Calculated properties

compound & symmetry & case & theory & remark & result & experiment \\
\hline
Cu & - & +2% uniaxial strain along [110], other dimensions held & r2SCAN & - & electron-phonon coupling strength λ 0.133; mean free path of electrons at 300 K 38.47 nm & unstrained Cu (Fm-3m): electron–phonon coupling constant = 0.08 (femtosecond pump-probe reflectivity) \\
Zn5S2SeTe2 & I-4m2 & - & PBEsol & - & bulk elastic modulus 63 GPa & - \\
Al2PtIr & #225 & - & HISS & - & V/N 14 Å³/atom & - \\
ordered In0.5Al0.5P & #115 & +1% biaxial strain in the (001) plane & WC & - & V/N 23 Å³/atom & - \\
PdNiCo4Y6 & #139 & -2.4% uniaxial strain along [100] & HSE06 & - & V/N 20 Å³/atom & - \\
SnAuCu & #216 & - & PET-OMAD-S (machine-learned potential) & - & V/N 19 Å³/atom & - \\
InIrLi2 & #216 & - & r2SCAN & - & computed E_gap 0.0 eV & - \\
Pd6GeSi2 & P-6 & - & AM05 & - & formation energy per atom -0.7 eV per atom & - \\
InAg2BS4 & #82 & +2% biaxial strain in the (001) plane & PBEsol & - & lowest optical phonon frequency at Γ (imaginary shown as negative) 26.09 cm^-1 & - \\
ordered Al0.25In0.25Ga0.5As0.75Sb0.25 & #38 & +1.5% biaxial strain in the (001) plane & r2SCAN & without LO-TO splitting & maximum zone-center phonon frequency (no LO-TO splitting) 316 cm^-1 & - \\
SrNiSnN & P4/nmm & - & OFR2 & doubtful & electronic density of states near the Fermi level (within about 0.2 eV) 0.270 states/eV per atom & - \\
SnBaF6 & #166 & +2% uniaxial strain along [11-20], other dimensions held & r2SCAN & - & ε(0) 9 & - \\
ZrKCs2OBr5 & #107 & - & r2SCAN & doubtful & hole conductivity effective mass (directional harmonic mean) 1.377 m_e & - \\
Zn2Be2CdSe5 & #160 & - & PBEsol & without LO-TO splitting & maximum zone-center phonon frequency (no LO-TO splitting) 540 cm^-1 & - \\
Zn4S3Te & P-4m2 & - & vdW-DF2 & - & computed E_gap 0.5 eV & - \\
Na3SH & #221 & - & PBEsol & - & effective mass of electrons 0.36 m_e & - \\
Ta2V2CN & Imm2 & - & PBEsol & doubtful & ρ(300 K) 103 μΩ-cm & - \\
PdO2 & #186 & - & r2SCAN+D3(BJ) & without LO-TO splitting & maximum zone-center phonon frequency (no LO-TO splitting) 612 cm^-1 & - \\
Li2SrSe2 & P-3m1 & - & r2SCAN & - & mean high-frequency relative permittivity 4.371; n_∞ (orientational average) 2.091; birefringence (n_e − n_o) -0.003 & - \\
scheelite-type MoSrO4 & #88 & - & r2SCAN & - & lowest optical phonon frequency at Γ (imaginary shown as negative) 96.38 cm^-1; κ_l,avg (300 K) 3.620 W m-1 K-1; phonon thermal conductivity κ_ph in the plane normal to c at 300 K 3.804 W m-1 K-1; lattice thermal conductivity κ_L along c at 300 K 3.252 W m-1 K-1; κ_l,avg (300 K, no isotope scattering) 3.669 W m-1 K-1 & thermal conductivity = 4.1 W/(m K) (scheelite, single crystal, along c), thermal conductivity = 4.2 W/(m K) (in the basal plane, 300 K) \\
ordered Zr0.5Ti0.5CoCuIn & #115 & - & MACE-MPA-0 (machine-learned potential) & - & Hill shear modulus 40.74 GPa; modulus of elasticity (Hill average) 111.3 GPa; elastic tensor component C11 209.4 GPa; elastic tensor component C12 84.45 GPa; elastic tensor component C13 123.8 GPa; elastic tensor component C33 165.4 GPa & - \\
ordered CuSn0.5Ge0.5P2 & #82 & - & HSE06 & doubtful: it includes the strain energy of another functional's geometry & formation energy per atom 0.0 eV per atom & - \\
WTi3N2 & #44 & - & PET-OMat-S (machine-learned potential) & - & Hill shear modulus 85.03 GPa; modulus of elasticity (Hill average) 222.7 GPa; VRH Poisson's ratio 0.309; polycrystalline P-wave velocity 6.255 km/s; polycrystalline shear wave velocity 3.287 km/s; θ_D from elastic constants 471.6 K & - \\
MgAu2ZnGa & P3m1 & - & PBEsol & - & electronic density of states near the Fermi level (within about 0.2 eV) 0.245 states/eV per atom & - \\